crystal	symmetry	system	method	remark	average volume per atom [Å³ per atom]	experiment
orthorhombic CrCS	Pmn21, orthorhombic	+0.8% biaxial strain in the (001) plane	SCAN	-	11	-
In4Al2N5P	P3m1	-	LDA	-	15	-
6H-silicon carbide	P63mc, hexagonal	+0.5% uniaxial strain along [11-20]	WC	-	11	unstrained SiC (6-layer polytype, P63mc): volume 10.36 Å³/atom (diffraction)
GaAl2B3N6	P3m1	at 4 GPa	r2SCAN+rVV10	-	8	-
C15 CaAl2	Fd-3m	at 2 GPa	PBEsol+D3	-	20	CaAl2 (Fd-3m) at ambient pressure: volume 21.49 Å³/atom (diffraction)
hexagonal AlMg14Sb	P-6m2, hexagonal	-	GGA-PBEsol	-	22	-
hcp iron	-	+0.75% biaxial strain in the (10-10) plane	EAM (force field)	-	12	unstrained Fe (Im-3m): volume 11.78 Å³/atom (diffraction)
W2SeO9	P4/mmm	at 1.5 GPa	MACE-MPA-0 (machine-learned potential)	-	14	-
ZrTi3Si4	Pmm2	-	PET-OMAD-S (machine-learned potential)	-	15	-
In3Ga2Sb5	Cm	-2.4% uniaxial strain along [100]	PET-MAD-S 1.6+D3(BJ) (machine-learned potential)	-	32	-
stishovite (silica)	P42/mnm, tetragonal	-	PET-MAD-S 1.6 (machine-learned potential)	-	8	volume 7.77 Å³/atom (diffraction)
CoFe2O4	Fd-3m	-	GGA-PBEsol	-	9	-
CsCl-type PdMn	-	-	GGA-PBEsol	not the ground state	15	volume 15.63 Å³/atom (diffraction)
In3NP2	P3m1	-	GGA-PBEsol	-	22	-
monoclinic Ge3Sb2S3Te3	Cm, monoclinic	+0.75% biaxial strain in the (100) plane	r²SCAN	-	29	-
hexagonal SiGe	P63/mmc, hexagonal	-	optB88-vdW	-	19	-
tetragonal Pt3Ir3Zr2B2	P4mm, tetragonal	-	r²SCAN	-	15	-
orthorhombic CrNaK6As4	Pmn21, orthorhombic	-	GGA-PBE	-	32	-
monoclinic InScSi2O7	C2, monoclinic	-	SevenNet-l3i5 (machine-learned potential)	-	12	-
tetragonal GeBiGaS4	I-4m2, tetragonal	at 0.5 GPa	GGA-PBEsol	-	22	-
tetragonal ScAgP2O7	I-4m2, tetragonal	at 2.5 GPa	SevenNet-l3i5 (machine-learned potential)	-	11	-
2H-aluminum phosphide	-	-	GGA-PBEsol	-	21	-
orthorhombic copper cobalt tin sulfide (Cu2CoSnS4)	Fmm2, orthorhombic	-	GGA-PBEsol	-	19	Cu2CoSnS4 (I-42m): volume 19.63 Å³/atom (diffraction)
Na2SrGeS4	I-42m	+3% uniaxial strain along [001]	MACE-MPA-0 (machine-learned potential)	-	25	unstrained Na2SrGeS4 (R3c): volume 23.15 Å³/atom (296 K, diffraction)
h-boron nitride	-	+0.75% biaxial strain in the (0001) plane	LDA	-	9	unstrained BN (P63/mmc): volume 9.04 Å³/atom (diffraction)
monoclinic Ni4PtCoFe4	Pm, monoclinic	+4.5% biaxial strain in the (001) plane	EAM (force field)	-	12	-
orthorhombic AuAgTe	Fddd, orthorhombic	-	PBE+D3(BJ)	-	26	-
pyrochlore lutetium stannate	-	-	MACE-MPA-0 (machine-learned potential)	-	13	-
tetragonal iron trigallide (FeGa3)	P42/mnm, tetragonal	+2% biaxial strain in the (001) plane	GGA-PBE	-	17	unstrained FeGa3 (P42/mnm): volume 16.07 Å³/atom (diffraction)
Si2CO6	C2	-	GGA-PBEsol	-	10	-
monoclinic AlIn2Cu3O6	C2/m, monoclinic	+2% uniaxial strain along [100]	optB88-vdW	-	13	-
monoclinic GaLiSiO4	C2/m, monoclinic	at 8 GPa	PET-MAD-S 1.6+D3(BJ) (machine-learned potential)	-	9	GaLiSiO4 (R3) at ambient pressure: volume 11.64 Å³/atom (diffraction)